When CuInTe2 (space group P3m1, no. 156) is calculated with DFT (PBE) (remark: without LO-TO splitting), the ω_max(Γ) is 182 cm^-1. When PtPdSi (space group Amm2, no. 38) ((001) biaxial strain, ε = +1.6%) is calculated with DFT (PBEsol), the longest Pd–X distance (X = first-shell neighbor) is 2.868 Å and the out-of-plane strain ε_⊥ for the (001) orientation is -2.092 %. We ran DFT (r2SCAN) on LiAuSb (space group P4/nmm, no. 129) and found that its atomic volume is 22.4 Å³ per atom. When Cu2NF (space group P-4m2, no. 115) is calculated with SevenNet-0 (machine-learned potential) (remark: without LO-TO splitting), the ω_max(Γ) is 559 cm^-1. When TaAl (space group Cmmm) is calculated with PET-OMAD-S (machine-learned potential) (remark: doubtful: it relaxed to a cell whose proportions differ from the given one's by over 8%), the atomic volume is 16.3 Å³ per atom. Experiment gives ZrGeO4 (I41/a) a bulk modulus of 238 GPa. We ran rigid-ion Morse (force field) on ZrGeO4 (space group Cmmm) and found that its incompressibility is 275 GPa. We ran optB88-vdW+U on Sr2NbSnO6 (space group P4/mmm, no. 123) and found that its atomic volume is 13.9 Å³ per atom. Experiment gives ZnGeP2 (I-42d) a smallest direct gap of 2.34 eV (chalcopyrite, 298 K, at Gamma). When chalcopyrite ZnGeP2 (space group I-42d, no. 122) is calculated with GLLB-SC, the calculated E_g^dir is 2.169 eV. We ran SevenNet-l3i5 (machine-learned potential) on B3P2N (space group Cmc21, no. 36) (remark: doubtful: it relaxed to a cell whose proportions differ from the given one's by over 8%; without LO-TO splitting) and found that its ω_max(Γ) is 919 cm^-1. When half-Heusler LuNiBi (space group F-43m) is calculated with DFT (r2SCAN), the atomic volume is 21.4 Å³ per atom. We ran DFT (PBEsol) on Li4TiCO6 (space group C2, no. 5) ((001) biaxial strain, ε = -2%) and found that its calculated band-gap energy is 4.31 eV. When TaCoAl (space group Cmmm, no. 65) is calculated with DFT (PBEsol), the longest Al–X distance (X = first-shell neighbor) is 2.756 Å. When Pb3ZrTi2O9 (space group Pmm2, no. 25) (+2% biaxial strain in (001), no Poisson relaxation) is calculated with DFT (PBE) (remark: doubtful), the average electron effective mass is 1.37 m_0. We ran optB88-vdW on B2NAs (space group P3m1, no. 156) (pressurized to 2 GPa) and found that its density of states N(E) averaged over approximately E_F ± 0.4 eV is 0.163 states/eV per atom. When ordered W0.5Mo0.5Ru3 (space group P-6m2, no. 187) (lattice fixed to that of WMoCo6) is calculated with AM05, the density of states N(E) averaged over approximately E_F ± 0.2 eV is 0.770 states/eV per atom. We ran DFT (PBE) on Hf2TiTaSi4 (space group Pmmm, no. 47) (pressurized to 12 GPa) and found that its atomic volume is 15.2 Å³ per atom. We ran DFT (PBEsol) on RuTa3O8 (space group R-3, no. 148) (lattice fixed to that of RuIr3O8) and found that its mean nearest-neighbour distance is 1.980 Å and its average distance from the Ta site to its 6 nearest neighbors is 1.985 Å. In the lab, unstrained CuRhO2 (R-3m) shows a = 3.075, c = 17.165 Å (diffraction). We ran DFT (PBEsol) on delafossite CuRhO2 (space group R-3m, no. 166) ((0001) biaxial strain, ε = +3%) and found that its unit cell dimension a is 3.163 Å, its lattice parameter c is 16.55 Å, its density is 6.896 g/cm^3, its mean nearest-neighbour distance is 1.878 Å, its minimum distance from Rh to its nearest neighbors is 2.053 Å and its longest Rh–X distance (X = first-shell neighbor) is 2.053 Å. When ordered In0.25Ga0.75Te (space group P3m1, no. 156) is calculated with HSE06@PBE, the calculated E_g^dir is 1.019 eV. We ran MACE-MPA-0 (machine-learned potential) on ordered CoNiGe0.5Si0.5 (space group P-6m2, no. 187) (remark: without LO-TO splitting) and found that its ω_max(Γ) is 349 cm^-1. When LiTaF3 (space group R-3) is calculated with PBE+U (remark: doubtful), the average electron effective mass is 0.21 m_0. When Ba2TiTaO6 (space group P4/mmm, no. 123) is calculated with DFT (PBE), the lowest optical-branch frequency at the BZ center (negative for an imaginary mode) is 94.13 cm^-1. We ran SevenNet-l3i5 (machine-learned potential) on hexagonal YPdAl (space group P-62m) and found that its atomic volume is 20.2 Å³ per atom. When dyscrasite (Ag3Sb) (space group Pmm2, no. 25) ((100) biaxial strain, ε = +2%) is calculated with DFT (PBE), the density of states N(E) averaged over approximately E_F ± 0.2 eV is 0.321 states/eV per atom and the half-trace of the in-plane stress tensor (compression negative) is 1.878 GPa. We ran DFT (PBE) on Y3Sc4N7 (space group C2/m) (C2/m order with 48% unlike pairs) and found that its atomic volume is 12.9 Å³ per atom. Measurements on unstrained GaN (P63mc) find a volume of 11.52 Å³/atom (diffraction). When wurtzite GaN (space group P63mc) (+1% biaxial strain in the (0001) plane) is calculated with PBEsol+D3(BJ), the atomic volume is 11.5 Å³ per atom. When ordered Mg0.5Cd0.5Ga2O4 (space group F-43m, no. 216) is calculated with GFN1-xTB (tight binding), the isotropic shear modulus μ (Hill approximation) is 31.13 GPa, the VRH Young's modulus is 83.93 GPa, the elastic modulus C11 is 114.8 GPa, the elastic modulus C12 is 80.85 GPa, the elastic modulus C44 is 46.66 GPa and the ν_VRH is 0.348. When W2MoSi6 (space group C222, no. 21) (+1% biaxial strain in (001), no Poisson relaxation) is calculated with rev-vdW-DF2, the strain energy per atom is 3.924 meV/atom and the half-trace of the in-plane stress tensor (compression negative) is 4.657 GPa. When CuO (space group P63mc, no. 186) is calculated with DFT (r2SCAN), the incompressibility is 153 GPa. We ran PET-OMat-S (machine-learned potential) on TaSi7C8 (space group P3m1, no. 156) and found that its atomic volume is 11.0 Å³ per atom. We ran PET-OMat-S (machine-learned potential) on TiWAl2 (space group Pmmm) (+2.25% shear strain between [001] and [010]) and found that its strain energy per atom is 2.522 meV/atom and its shear stress τ is 2.283 GPa. When NiFe (space group Pmmn, no. 59) (+2% biaxial strain in (001), no Poisson relaxation) is calculated with DFT (PBEsol), the mean nearest-neighbour distance is 2.467 Å, the minimum distance from Fe to its nearest neighbors is 2.467 Å and the longest Fe–X distance (X = first-shell neighbor) is 2.577 Å.